Q: What does HSE give for CuCd2InS4 (I-4)?
A: The volume is 23.4 Å³/atom.

Measurements on MnTiO3 (R-3) find a volume of 10.89 Å³/atom (diffraction).
Task: estimate the r²SCAN result for pyrophanite (MnTiO3) (R-3).
Answer: volume 10.7 Å³/atom

Q: What does r²SCAN give for U2Rh3Ge5 (Cmc2_1)?
A: The volume is 17.8 Å³/atom.

Experiment gives CdCrO4 (Cmcm) a volume of 14.29 Å³/atom (diffraction).
Task: estimate the r²SCAN result for CdCrO4 (I41/a).
Answer: volume 11.8 Å³/atom